We ran r2SCAN+rVV10 on a neutral nitrogen vacancy defect (VN) (site 4 of 6) in Cr3HfTi2N6 [#156] (48-atom host supercell, chemical potentials taken from the elemental phases) (remark: doubtful: it includes the strain energy of another functional's geometry) and found that its defect formation energy is 3.02 eV.

When Bi substituting for S (site 2 of 4) in SrB2S4 [Cc] (1 in 24) is calculated with HSE06, the calculated widest gap near the Fermi level is 1.640 eV, the calculated gap between filled and empty levels is 1.640 eV and the net spin moment of the cell is 1 μB.

We ran HSE03 on a mercury substitutional on indium (HgIn) in Ca2Au3InAl4 [#115] (1 out of 4) and found that its density of states within about 0.4 eV of the Fermi level is 0.365 states/eV per atom.

When a (311)-oriented BaSr surface [#227] (11.5 Å thick) is calculated with PBEsol, the surface energy is 0.42 J/m².

When a potassium substitutional on calcium (KCa) (11-fold site) in Ca3SiO [#74] (1 out of 18) is calculated with HSE06, the calculated widest gap near the Fermi level is 0.461 eV and the calculated gap between filled and empty levels is 0.000 eV. In the lab, undoped Ca3SiO (Imma) shows a band gap of 0.87 eV (powder, diffuse reflectance).

When SrMgAgSn2 [#119] is calculated with PBEsol, the density of states within about 0.2 eV of the Fermi level is 0.222 states/eV per atom, the shear modulus (Hill average) is 25.00 GPa, the Young's modulus (Hill average) is 64.30 GPa, the elastic constant C11 is 81.55 GPa, the elastic constant C12 is 29.26 GPa and the elastic constant C13 is 33.72 GPa.

When a (11-20)-oriented Ga2Al2N3P surface [#160] (8.2 Å thick) is calculated with HISS, the calculated smallest direct gap is 1.925 eV.

When a phosphorus substitutional on carbon (PC) in SrMo2Si2C [#123] (1 out of 4) is calculated with HSE06, the density of states within about 0.4 eV of the Fermi level is 0.316 states/eV per atom.

When the (11-20) surface of Li2MgZnN2 [R3m] (6.9 Å film) is calculated with r2SCAN, the ionization potential is 3.24 eV.

We ran LDA on an arsenic substitutional on selenium (AsSe) in Zn7S4Se3 [#146] (1 out of 6) and found that its calculated widest gap near the Fermi level is 1.476 eV and its calculated gap between filled and empty levels is 0.000 eV.

We ran HLE16 on Fr2Tl3I5 [#12] (remark: doubtful) and found that its hole mass (harmonic mean over directions) is 2.708 m_e.

We ran HISS on a phosphorus substitutional on sulfur (PS) (next to 1 Zn) in Zn2In2S5 [#160] (1 out of 20) (remark: doubtful) and found that its net spin moment of the cell is 1 μB.

When a (100)-oriented AgCu surface [#129] (8.5 Å thick) is calculated with vdW-DF3-opt2 (remark: doubtful: it includes the strain energy of another functional's geometry), the surface energy is 1.42 J/m².

We ran PBEsol on a (001)-oriented beta-TiCu4 surface (6.4 Å thick) and found that its density of states within about 0.2 eV of the Fermi level is 0.539 states/eV per atom.

We ran HSEsol on gamma2-Mn5Al8 and found that its density of states within about 0.4 eV of the Fermi level is 0.386 states/eV per atom, its spin polarisation near the Fermi level is -22.99 % and its largest spin moment on one atom is 3.760 μB.

We ran PBEsol on SrMg4 [#87] (remark: without LO-TO splitting) and found that its top optical phonon is 278 cm⁻¹.

When CuIn [#87] is calculated with PBEsol, the density of states within about 0.4 eV of the Fermi level is 0.371 states/eV per atom.

We ran rMS-RPBEl on Hf2TaMoSi2 [#26] and found that its calculated band gap is 0.00 eV.

When a (100)-oriented Pt5Sn surface [#65] (10.0 Å thick) is calculated with optB86b-vdW, the density of states within about 0.2 eV of the Fermi level is 0.769 states/eV per atom.

When AgC2N2H4S [#2] is calculated with PBEsol, the calculated widest gap near the Fermi level is 2.960 eV and the calculated gap between filled and empty levels is 2.960 eV.

We ran PBEsol+SOC on In6GaAs2Sb5 [R3m] and found that its calculated gap between filled and empty levels is 0.000 eV.

When the (001) surface of Ca2NF [Fd-3m] (12.3 Å film) is calculated with LDA, the electron affinity is 1.89 eV.

When a platinum substitutional on nickel (PtNi) in TiNiAl5 [#123] (1 out of 4) is calculated with HSE06, the density of states within about 0.4 eV of the Fermi level is 0.353 states/eV per atom.

We ran PET-MAD-S 1.6+D3(BJ) (machine-learned potential) on FrAgSnF6 [#149] and found that its volume is 22.0 Å³ per atom.

When a neutral titanium antisite on the tungsten site (TiW) (site 1 of 3) in TiTa6W5 [#71] (24 atoms/cell) is calculated with rev-vdW-DF2, the density of states within about 0.4 eV of the Fermi level is 0.987 states/eV per atom.

We ran LDA on a (11-20)-oriented Ag4Al3 surface [#166] (7.2 Å thick) and found that its work function is 4.20 eV.

We ran r2SCAN on a neutral Zn-on-Se antisite (site 5 of 6) in Cd5ZnSe6 [P3m1] (36-atom cell, from the pure elements) and found that its defect formation energy is 4.28 eV.

When PuBr3 [#176] is calculated with PBEsol+SOC, the net moment is 1.17 μB per atom.

When the (001) surface of CoCu2Al8 [C2/m] (14.9 Å film) is calculated with MS-B86bl, the density of states within about 0.2 eV of the Fermi level is 0.339 states/eV per atom.

When neutral interstitial hydrogen (H_{i}) in CaFeTeO6 [#149] (27 atoms/cell) is calculated with r2SCAN, the calculated widest gap near the Fermi level is 0.564 eV and the calculated gap between filled and empty levels is 0.054 eV.

When Al substituting for Fe in FePd2Au [P4/mmm] (1 in 8) is calculated with r2SCAN, the density of states within about 0.4 eV of the Fermi level is 0.561 states/eV per atom, the spin polarisation near the Fermi level is -53.34 %, the net spin moment of the cell is 26.46 μB and the largest spin moment on one atom is 3.336 μB.

When a (100)-oriented HfNb2Ga2 surface [#127] (7.0 Å thick) is calculated with PBEsol, the density of states within about 0.2 eV of the Fermi level is 1.232 states/eV per atom.